DFT (PBEsol) predicts that B1 MgO (+1% uniaxial strain along [111]) (remark: without LO-TO splitting) has a top optical phonon of 387 cm⁻¹. Measurements on unstrained MgO (rocksalt, Fm-3m) find a highest zone-centre phonon of 396.5 cm⁻¹ (single crystal, 295 K, infrared reflectance). MACE-MPA-0 (machine-learned potential) gives Li$_{7}$AuO$_{4}$ in #166 (remark: without LO-TO splitting) a top optical phonon of 794 cm⁻¹.